{"compound": "rutile TiO2", "system": "-1% uniaxial strain along [100]", "method": "Buckingham (force field)", "energy difference ΔE with respect to the unstrained lattice [meV atom⁻¹]": 0.483, "applied uniaxial stress (σ > 0 for tension) [GPa]": -1.514}
{"compound": "hexagonal ordered W0.5Mo0.5Se2", "space_group": "P-6m2", "system": "-0.75% biaxial strain in the (0001) plane", "method": "LDA", "energy difference ΔE with respect to the unstrained lattice [meV atom⁻¹]": 1.863, "average in-plane stress (tensile positive) [GPa]": -1.865}
{"compound": "trigonal SiSSe", "space_group": "P3m1", "system": "on the lattice of GeSSe", "method": "PBE+D3(BJ)", "remark": "without LO-TO splitting", "ω_max(Γ) [cm-1]": 475}
{"compound": "NbWReS6", "system": "two-dimensional crystal, -0.5% uniaxial strain in its plane, at right angles to a shortest lattice vector", "method": "HSE06@PBE", "computed lowest direct band-gap energy E_dir [eV]": 1.892}
{"compound": "rhombohedral ScZnAlO4", "space_group": "R3m", "system": "-2.4% biaxial strain in the (0001) plane", "method": "GGA-PBEsol", "a-axis lattice constant [Å]": 3.137, "cell parameter along the c axis [Å]": 25.74, "density [g/cm3]": 4.572, "mean nearest-neighbour distance [Å]": 1.913, "min. Zn–1NN distance [Å]": 1.940, "longest Zn bond length in the first coordination shell [Å]": 1.954}
{"compound": "monoclinic RuRh", "space_group": "C2/m", "system": "-1.6% biaxial strain in the (100) plane", "method": "GGA-PBE", "volume per atom [A^3/atom]": 14}
{"compound": "cubic ordered Sn0.125Si0.875", "space_group": "P-43m", "method": "PET-OMAD-S (machine-learned potential)", "heat of formation [eV/atom]": 0.1}
{"compound": "MnCoPdNi", "space_group": "Pmm2", "system": "-2% biaxial strain in the (001) plane", "method": "MACE-MPA-0 (machine-learned potential)", "volume per atom [A^3/atom]": 13}
{"compound": "HfSTe", "system": "sheet, +1% biaxial strain in its plane", "method": "GGA-PBE", "remark": "without LO-TO splitting", "ω_max(Γ) [cm-1]": 276}
{"compound": "rhombohedral Al4C2Sn", "space_group": "R3m", "method": "PET-MAD-S 1.6 (machine-learned potential)", "remark": "without LO-TO splitting", "ω_max(Γ) [cm-1]": 820}
{"compound": "orthorhombic InGa2P2As", "space_group": "Imm2", "system": "-2.4% uniaxial strain along [100]", "method": "GGA-PBEsol", "a-axis lattice constant [Å]": 3.884, "b lattice parameter [Å]": 3.999, "cell parameter along the c axis [Å]": 17.24, "density [g/cm3]": 4.851, "mean nearest-neighbour distance [Å]": 2.402, "min. Ga–1NN distance [Å]": 2.359}
{"compound": "hexagonal NbW3S8", "space_group": "P-6m2", "system": "at 1 GPa", "method": "PBE+D3(BJ)", "relative volume change [%]": -1.745}
{"compound": "tetragonal Mn2FeCo", "space_group": "P4mm", "method": "MEAM (force field)", "volume per atom [A^3/atom]": 12}
{"compound": "Na2In2O3Se", "space_group": "Imm2", "method": "MACE-MPA-0 (machine-learned potential)", "volume per atom [A^3/atom]": 17}
{"compound": "cubic Hf4Ni7Ge6", "space_group": "Im-3m", "system": "+3% biaxial strain in the (001) plane", "method": "r²SCAN", "density [g/cm3]": 10.46, "mean nearest-neighbour distance [Å]": 2.515, "min. Ni–1NN distance [Å]": 2.415, "longest Ni bond length in the first coordination shell [Å]": 2.547, "ε_⊥ (normal to the (001) plane) [%]": -3.032}
{"compound": "orthorhombic AuHgSn8", "space_group": "C222", "system": "-1.6% uniaxial strain along [100]", "method": "GGA-PBE", "a-axis lattice constant [Å]": 6.646, "b lattice parameter [Å]": 12.12, "cell parameter along the c axis [Å]": 6.747, "density [g/cm3]": 8.232, "mean nearest-neighbour distance [Å]": 2.930, "min. Hg–1NN distance [Å]": 3.015}
{"compound": "Ta3NbS8", "system": "sheet", "method": "LDA", "electronic density of states near the Fermi level (within about 0.2 eV) [states/eV per atom]": 0.714}
{"compound": "cubic BiI", "space_group": "Pm-3m", "method": "r²SCAN+D3(BJ)", "density [g/cm3]": 8.653, "mean nearest-neighbour distance [Å]": 3.472, "a-axis lattice constant [Å]": 4.009, "shortest Bi nearest-neighbor distance [Å]": 3.472}
{"compound": "tetragonal Cu2PbGeSe4", "space_group": "I-4", "method": "GGA-PBE", "volume per atom [A^3/atom]": 26}
{"compound": "monoclinic Mg2Cd2P2BrCl", "space_group": "C2", "method": "GGA-PBE", "a-axis lattice constant [Å]": 13.48, "b lattice parameter [Å]": 6.306, "cell parameter along the c axis [Å]": 6.030, "density [g/cm3]": 3.241, "mean nearest-neighbour distance [Å]": 2.480, "lattice parameter β (conventional cell) [°]": 115.7}
{"compound": "delta′-NbN", "system": "+3% uniaxial strain along [0001], other dimensions held", "method": "MACE-MPA-0 (machine-learned potential)", "lowest q = 0 optical phonon frequency ν_opt (minus sign if imaginary) [cm-1]": 167.2}
{"compound": "Hg4S3Te", "space_group": "I-42m", "system": "I-42m order", "method": "Stillinger-Weber (force field)", "ΔE vs. P-4m2 order [meV atom⁻¹]": 1.151}
{"compound": "monoclinic Li2V3O4F4", "space_group": "Pm", "method": "r²SCAN", "largest local magnetic moment (spin contribution) [Bohr magnetons]": 1.850}
{"compound": "tetragonal Ba2ScNbO6", "space_group": "P4/mmm", "system": "-3% biaxial strain in the (001) plane", "method": "optB88-vdW", "remark": "doubtful", "m_e* [m_0]": 0.43}
{"compound": "MgZnSe2", "space_group": "P3m1", "method": "GGA-PBE", "volume per atom [A^3/atom]": 25}
{"compound": "monoclinic ordered InP0.75As0.25", "space_group": "Cm", "method": "LDA", "remark": "doubtful: the gap is so narrow that the bands may be crossed or inverted", "computed lowest direct band-gap energy E_dir [eV]": 0.119}
{"compound": "gray tin (Sn)", "system": "+1% biaxial strain in the (001) plane, other dimensions held", "method": "PBE+D3(BJ)", "electronic density of states near the Fermi level (within about 0.2 eV) [states/eV per atom]": 0.074, "energy difference ΔE with respect to the unstrained lattice [meV atom⁻¹]": 1.813, "average in-plane stress (tensile positive) [GPa]": 0.770}
{"compound": "gamma-GaSe", "space_group": "R3m", "method": "LDA", "volume per atom [A^3/atom]": 23, "observed": "GaSe (P63/mmc): volume 24.24 Å³/atom (diffraction)"}
{"compound": "cubic Y2O3", "space_group": "Ia-3", "system": "+2.4% biaxial strain in the (001) plane", "method": "GGA-PBEsol", "remark": "doubtful", "directionally averaged hole effective mass (harmonic mean) [m_0]": 1.745}
{"compound": "monoclinic Mg5ZnO6", "space_group": "C2/m", "method": "PBEsol+D3", "volume per atom [A^3/atom]": 9}
{"compound": "rock-salt AgCl", "space_group": "Fm-3m", "system": "at 4 GPa", "method": "GFN1-xTB (tight binding)", "volume per atom [A^3/atom]": 21, "observed": "AgCl (Fm-3m) at ambient pressure: volume 21.33 Å³/atom (diffraction)"}
{"compound": "hexagonal K2Se", "space_group": "P63/mmc", "method": "HSE06@PBE", "computed lowest direct band-gap energy E_dir [eV]": 2.966}